First-principles data

PET-OMat-S (machine-learned potential) run on ZrTiAg (I4mm, No. 107), +2% uniaxial strain along [100], other dimensions held (remark: without LO-TO splitting) finished: top zone-centre optical mode = 241 cm^-1
DFT-r2SCAN run on AuSiAs (R3m, No. 160), +3% uniaxial strain along [11-20], other dimensions held (remark: without LO-TO splitting) finished: top zone-centre optical mode = 475 cm^-1
DFT-r2SCAN run on BeHg4Se5 (I-4, No. 82), +1% biaxial strain in the (001) plane (remark: without LO-TO splitting) finished: top zone-centre optical mode = 431 cm^-1
DFT (LDA) run on galena (PbS) (Fm-3m), +0.5% uniaxial strain along [110] (remark: without LO-TO splitting) finished: top zone-centre optical mode = 80 cm^-1 [expt.: unstrained PbS (Fm-3m): highest zone-centre phonon 65 cm⁻¹ (at 300 K)]
PET-OMat-S (machine-learned potential) run on SrRu3Ga2 (P6/mmm, No. 191) (remark: without LO-TO splitting) finished: top zone-centre optical mode = 278 cm^-1
DFT (LDA) run on CdBe3S3Se (Pmm2, No. 25) (remark: without LO-TO splitting) finished: top zone-centre optical mode = 622 cm^-1
DFT-PBEsol run on Mg2Sc2Au3Zn (P-4m2, No. 115) (remark: without LO-TO splitting) finished: top zone-centre optical mode = 268 cm^-1
DFT-r2SCAN run on SrSF (C2/m, No. 12) (remark: without LO-TO splitting) finished: top zone-centre optical mode = 507 cm^-1
MACE-MPA-0 (machine-learned potential) run on LiBaSeH (P4/nmm, No. 129) (remark: without LO-TO splitting) finished: top zone-centre optical mode = 685 cm^-1
PET-OMat-S (machine-learned potential) run on α-TiCr2, +1% uniaxial strain along [111], other dimensions held (remark: without LO-TO splitting) finished: top zone-centre optical mode = 406 cm^-1
DFT-r2SCAN run on YTlGeCl6 (P312) (remark: without LO-TO splitting) finished: top zone-centre optical mode = 256 cm^-1
DFT-PBEsol run on RuCo2Ni2 (R-3m, No. 166) (remark: without LO-TO splitting) finished: top zone-centre optical mode = 294 cm^-1